TiHf2ZrSi4 (Pmmm) / DFT (PBE) / mean density of states in a window of roughly ±0.2 eV centred on E_F 0.469 states/eV per atom
Cd2Ta3 (P4/mbm) / DFT (r2SCAN) / mean density of states in a window of roughly ±0.2 eV centred on E_F 0.686 states/eV per atom
ZrSeTe (P63mc) / DFT (PBEsol) (remark: doubtful) / mean density of states in a window of roughly ±0.2 eV centred on E_F 0.249 states/eV per atom
PbBi (C2/m), -1% uniaxial strain along [100] / DFT (PBE) / mean density of states in a window of roughly ±0.2 eV centred on E_F 0.557 states/eV per atom / strain energy per atom 0.016 meV/atom / tension-positive uniaxial stress -0.116 GPa
Mg3Si (P63/m) / DFT (PBE) (remark: doubtful: the k-mesh, or the interpolation on it, may be too coarse) / mean density of states in a window of roughly ±0.2 eV centred on E_F 0.353 states/eV per atom
Bi2TiAlO6 (R3) / DFT (r2SCAN) / mean density of states in a window of roughly ±0.2 eV centred on E_F 0.275 states/eV per atom
TiAl (Cmcm) / DFT (r2SCAN) / mean density of states in a window of roughly ±0.2 eV centred on E_F 0.714 states/eV per atom / mean carrier speed at the Fermi energy 3.591 10⁵ m/s / T_m 1532 K; vs lab value: TiAl (P4/mmm): melting point = 1472 °C (incongruent)
TaNb4As5 (C2/m) / optB88-vdW / mean density of states in a window of roughly ±0.2 eV centred on E_F 0.636 states/eV per atom
WC-type TaC (P-6m2) / DFT (PBEsol) / mean density of states in a window of roughly ±0.2 eV centred on E_F 0.809 states/eV per atom / mean carrier speed at the Fermi energy 3.758 10⁵ m/s / G_VRH 146.6 GPa / E_VRH 380.2 GPa / elastic stiffness constant C11 536.3 GPa / elastic stiffness constant C12 183.9 GPa; vs lab value: TaC (B1, Fm-3m): shear modulus = 220 GPa (300 K); TaC (Fm-3m): Young's modulus = 540 GPa
CoNi3Ge2Si2 (Pm), on the lattice of CoPt3Ge2Si2 / DFT (PBEsol) / mean density of states in a window of roughly ±0.2 eV centred on E_F 0.406 states/eV per atom
TiWCN (R3m), on the lattice of TiNbCN / DFT (PBE) / mean density of states in a window of roughly ±0.2 eV centred on E_F 0.350 states/eV per atom / mean carrier speed at the Fermi energy 5.903 10⁵ m/s
Ba2FeWO6 double perovskite (Fm-3m) / DFT (PBEsol) / mean density of states in a window of roughly ±0.2 eV centred on E_F 0.234 states/eV per atom / spin polarisation near the Fermi level -100 % / maximum local spin moment 3.652 Bohr magnetons; vs lab value: Ba2FeWO6 (I4/m): ordered moment = 3.49 μB (for Fe, 10 K, neutron powder diffraction)
body-centered cubic Na, at 2 GPa / PW91 / mean density of states in a window of roughly ±0.2 eV centred on E_F 0.401 states/eV per atom / mean carrier speed at the Fermi energy 11.56 10⁵ m/s / polarization-averaged intraband plasma energy 6.652 eV / ρ_0λ averaged over transport directions 12.40 10⁻¹⁶ Ω m²; vs lab value: Na (Im-3m) at ambient pressure: plasma energy = 5.7 eV (by fitting optical data)
NiTe2 (P-3m1), on the lattice of PtTe2 / DFT (LDA) / mean density of states in a window of roughly ±0.2 eV centred on E_F 0.544 states/eV per atom / mean carrier speed at the Fermi energy 5.255 10⁵ m/s
LiLaCdAs2 (Pmmm), at 5 GPa / AM05 (remark: doubtful) / mean density of states in a window of roughly ±0.2 eV centred on E_F 0.315 states/eV per atom
RhAl (P3m1) / DFT (PBE) / mean density of states in a window of roughly ±0.2 eV centred on E_F 0.611 states/eV per atom